ZnTe (zinc telluride) (space group P6_422), -1.2% isotropic strain within the (11-20) plane by WC => cell volume per atom 25.5 Å3/atom [experimental value: unstrained ZnTe (F-43m): volume 28.22 Å³/atom (diffraction)]
MnOs6Al5 (space group Cmmm) by PBEsol => electronic density of states near the Fermi level (within about 0.4 eV) 0.589 states/eV per atom
KFeAlH6 (space group P312) by evGW0@PBEsol => calculated E_g 2.38 eV
MnFe2MgN (space group P4/mmm), +2% isotropic strain within the (001) plane by PBEsol => a-axis length 3.858 Å, unit-cell edge length c 3.699 Å, mass density 6.182 g/cm3, average nearest-neighbor distance 2.046 Å, shortest center-to-vertex distance in the Mg coordination polyhedron 2.672 Å, maximum first-shell bond length around magnesium 2.728 Å